With r2SCAN+U, we obtain for CaNiF5 (C2/c) a largest atomic magnetic moment of 0.90 Bohr magnetons, a magnetisation μ0M of 0.00 T and an energetic preference for ferromagnetism over the lowest-lying alternative ordering of -37 meV per magnetic atom. Calculations on monoclinic VReAs2 (P21/m, #11) with DFT-r2SCAN yield a largest atomic magnetic moment of 1.69 Bohr magnetons, a magnetisation μ0M of 0.00 T, a spin polarization ratio at the Fermi energy (absolute value) of 0.0 % and an energetic preference for ferromagnetism over the lowest-lying alternative ordering of -119 meV per magnetic atom. In experiments on LaCrGe3 (P63/mmc), the ordered moment is 1.22 μB (hexagonal BaNiO3-type, for Cr, neutron diffraction) and the saturation moment per atom is 0.25 μB (hexagonal). Calculations on hexagonal LaCrGe3 (P63/mmc, #194) with DFT-PBE yield a largest atomic magnetic moment of 1.45 Bohr magnetons, a magnetisation μ0M of 0.15 T, a spin polarization ratio at the Fermi energy (absolute value) of 63 % and an energetic preference for ferromagnetism over the lowest-lying alternative ordering of 5 meV per magnetic atom. With r2SCAN+U, we obtain for orthorhombic RbNiPdF5 (Pmmm, #47) a largest atomic magnetic moment of 1.74 Bohr magnetons, a magnetisation μ0M of 0.00 T and an energetic preference for ferromagnetism over the lowest-lying alternative ordering of -24 meV per magnetic atom. Calculations on triclinic Li8V9O12(AsO4)7 (P1, #1) with r2SCAN+U (remark: the magnetic order is undecided) yield a largest atomic magnetic moment of 0.74 Bohr magnetons and a magnetisation μ0M of 0.13 T. Experiment gives FeScO3 (R3c) an ordered moment of 3.71 μB (for Fe, 5 K, neutron powder diffraction). With r2SCAN+rVV10, we obtain for FeScO3 (Pnma) a largest atomic magnetic moment of 3.66 Bohr magnetons, a magnetisation μ0M of 0.00 T and an energetic preference for ferromagnetism over the lowest-lying alternative ordering of -279 meV per magnetic atom. Calculations on cubic TiNbHg8 (Pm-3m, #221) with DFT-r2SCAN yield a largest atomic magnetic moment of 1.90 Bohr magnetons, a magnetisation μ0M of 0.23 T, a spin polarization ratio at the Fermi energy (absolute value) of 41 % and an energetic preference for ferromagnetism over the lowest-lying alternative ordering of 96 meV per magnetic atom. In experiments on FeF2 (P42/mnm), the ordered moment is 4 μB (for Fe, 23 K). In experiments on FeF2 (amorphous), the saturation moment per atom is 1.3 μB (film, approximate; saturated at high field, below 21 K, magnetization). With r2SCAN+U, we obtain for monoclinic iron(II) fluoride (C2/m, #12) a largest atomic magnetic moment of 3.45 Bohr magnetons, a magnetisation μ0M of 0.25 T and an energetic preference for ferromagnetism over the lowest-lying alternative ordering of -15 meV per magnetic atom. With DFT-PBEsol, we obtain for monoclinic Tl7Fe2F11 (Pm, #6) a largest atomic magnetic moment of 3.33 Bohr magnetons, a magnetisation μ0M of 0.00 T and an energetic preference for ferromagnetism over the lowest-lying alternative ordering of -76 meV per magnetic atom. Calculations on rhombohedral CsUTeSe (R-3m, #166) with DFT-PBE yield a largest atomic magnetic moment of 2.59 Bohr magnetons, a magnetisation μ0M of 0.24 T, a spin polarization ratio at the Fermi energy (absolute value) of 100 % and an energetic preference for ferromagnetism over the lowest-lying alternative ordering of 0.0 meV per magnetic atom. Calculations on monoclinic FeOsO4 (P2/c, #13) with DFT-r2SCAN yield a largest atomic magnetic moment of 3.69 Bohr magnetons, a magnetisation μ0M of 0.37 T, a spin polarization ratio at the Fermi energy (absolute value) of 28 % and an energetic preference for ferromagnetism over the lowest-lying alternative ordering of 21 meV per magnetic atom. With DFT-PBE, we obtain for MnNi8Sb (P4/m) a largest atomic magnetic moment of 3.14 Bohr magnetons, a magnetisation μ0M of 0.00 T, a spin polarization ratio at the Fermi energy (absolute value) of 0.0 % and an energetic preference for ferromagnetism over the lowest-lying alternative ordering of -24 meV per magnetic atom. When FePd (CuAuI type, P4/mmm) is measured, the ordered moment is 2.85 μB (for Fe). When FePd (L1_0, P4/mmm) is measured, the saturation magnetisation is 1.382 T (298 K). Calculations on rhombohedral iron palladium (R-3m, #166) with DFT-r2SCAN yield a largest atomic magnetic moment of 3.21 Bohr magnetons, a magnetisation μ0M of 1.43 T, a spin polarization ratio at the Fermi energy (absolute value) of 70 % and an energetic preference for ferromagnetism over the lowest-lying alternative ordering of 59 meV per magnetic atom. With DFT-r2SCAN, we obtain for tetragonal W4MnFeB4 (P4/mbm, #127) a largest atomic magnetic moment of 2.46 Bohr magnetons, a magnetisation μ0M of 0.01 T, a spin polarization ratio at the Fermi energy (absolute value) of 1 % and an energetic preference for ferromagnetism over the lowest-lying alternative ordering of -74.2 meV per magnetic atom. Calculations on orthorhombic Ba3Eu2O5Br (Pmmm, #47) with r2SCAN+rVV10 (remark: the magnetic order is undecided) yield a largest atomic magnetic moment of 6.24 Bohr magnetons, a magnetisation μ0M of 0.00 T, a spin polarization ratio at the Fermi energy (absolute value) of 0.0 % and an energetic preference for ferromagnetism over the lowest-lying alternative ordering of -2 meV per magnetic atom. Calculations on GdCr2GeSi (I4mm) with DFT-r2SCAN yield a largest atomic magnetic moment of 7.09 Bohr magnetons, a spin polarization ratio at the Fermi energy (absolute value) of 25 % and an energetic preference for ferromagnetism over the lowest-lying alternative ordering of -217 meV per magnetic atom. Calculations on tetragonal CaCrF4 (I41md, #109) with DFT-PBE yield a largest atomic magnetic moment of 3.08 Bohr magnetons, a magnetisation μ0M of 0.51 T and an energetic preference for ferromagnetism over the lowest-lying alternative ordering of 9 meV per magnetic atom. With r2SCAN+rVV10, we obtain for NaCaFe4P4 (Cmmm) a largest atomic magnetic moment of 1.55 Bohr magnetons, a magnetisation μ0M of 0.00 T, a spin polarization ratio at the Fermi energy (absolute value) of 0.0 % and an energetic preference for ferromagnetism over the lowest-lying alternative ordering of -44.6 meV per magnetic atom. As measured, BaMn2Bi2 (I4/mmm) has an ordered moment of 3.83 μB (for Mn, at 4 K, by neutron diffraction, on a single crystal). With DFT-r2SCAN, we obtain for BaMn2Bi2 (I4/mmm) a largest atomic magnetic moment of 4.28 Bohr magnetons, a magnetisation μ0M of 0.00 T and an energetic preference for ferromagnetism over the lowest-lying alternative ordering of -255.9 meV per magnetic atom. Calculations on CuMn2F6 (P2) with r2SCAN+U yield a largest atomic magnetic moment of 4.30 Bohr magnetons, a magnetisation μ0M of 0.94 T and an energetic preference for ferromagnetism over the lowest-lying alternative ordering of -43 meV per magnetic atom. Calculations on orthorhombic K2MnTe2 (Ibam, #72) with DFT-PBE yield a largest atomic magnetic moment of 4.04 Bohr magnetons, a magnetisation μ0M of 0.00 T and an energetic preference for ferromagnetism over the lowest-lying alternative ordering of -199 meV per magnetic atom. Experiment gives Fe2C (ε) a saturation moment per atom of 1.15 μB. Calculations on eta-diiron carbide with DFT-PBE yield a largest atomic magnetic moment of 1.57 Bohr magnetons, a magnetisation μ0M of 1.32 T, a spin polarization ratio at the Fermi energy (absolute value) of 53 % and an energetic preference for ferromagnetism over the lowest-lying alternative ordering of 89 meV per magnetic atom. With PBE+U, we obtain for SrMn4O8 (I4/m) a largest atomic magnetic moment of 3.16 Bohr magnetons, a magnetisation μ0M of 1.12 T, a spin polarization ratio at the Fermi energy (absolute value) of 100 % and an energetic preference for ferromagnetism over the lowest-lying alternative ordering of 12 meV per magnetic atom. With DFT-r2SCAN, we obtain for orthorhombic GdCoGa (Pnma, #62) a largest atomic magnetic moment of 7.24 Bohr magnetons, a magnetisation μ0M of 1.35 T and a spin polarization ratio at the Fermi energy (absolute value) of 48 %. Calculations on cubic Tl2NiPdF6 (Fm-3m, #225) with DFT-PBE yield a largest atomic magnetic moment of 1.42 Bohr magnetons and a magnetisation μ0M of 0.00 T. Calculations on tetragonal Sr2TaWO6 (I4/m, #87) with DFT-r2SCAN yield a largest atomic magnetic moment of 1.02 Bohr magnetons, a magnetisation μ0M of 0.00 T and an energetic preference for ferromagnetism over the lowest-lying alternative ordering of -210 meV per magnetic atom. Calculations on cubic SrNi3O4 (Pm-3n, #223) with DFT-PBE yield a largest atomic magnetic moment of 0.20 Bohr magnetons, a magnetisation μ0M of 0.01 T, a spin polarization ratio at the Fermi energy (absolute value) of 1 % and an energetic preference for ferromagnetism over the lowest-lying alternative ordering of 1.1 meV per magnetic atom. Calculations on tetragonal LiMnP (P4/nmm, #129) with DFT-r2SCAN yield a largest atomic magnetic moment of 3.55 Bohr magnetons, a magnetisation μ0M of 0.00 T and an energetic preference for ferromagnetism over the lowest-lying alternative ordering of -433 meV per magnetic atom. With DFT-r2SCAN, we obtain for Ti3Mn2Si3 (Cmcm) a largest atomic magnetic moment of 2.51 Bohr magnetons, a magnetisation μ0M of 0.00 T, a spin polarization ratio at the Fermi energy (absolute value) of 0.0 % and an energetic preference for ferromagnetism over the lowest-lying alternative ordering of -18 meV per magnetic atom. Calculations on LiMn2(PO4)2 (P1) with DFT-r2SCAN (remark: the magnetic order is undecided) yield a largest atomic magnetic moment of 3.99 Bohr magnetons, a magnetisation μ0M of 0.76 T, a spin polarization ratio at the Fermi energy (absolute value) of 100 % and an energetic preference for ferromagnetism over the lowest-lying alternative ordering of 5 meV per magnetic atom. Calculations on orthorhombic RhPt2 (Pnma, #62) with DFT-r2SCAN (remark: the magnetic order is undecided) yield a largest atomic magnetic moment of 0.85 Bohr magnetons, a magnetisation μ0M of 0.41 T, a spin polarization ratio at the Fermi energy (absolute value) of 12 % and an energetic preference for ferromagnetism over the lowest-lying alternative ordering of 3 meV per magnetic atom. With DFT-r2SCAN, we obtain for hexagonal SrNi (P63/mmc, #194) a largest atomic magnetic moment of 0.69 Bohr magnetons, a magnetisation μ0M of 0.09 T, a spin polarization ratio at the Fermi energy (absolute value) of 8 % and an energetic preference for ferromagnetism over the lowest-lying alternative ordering of 10 meV per magnetic atom.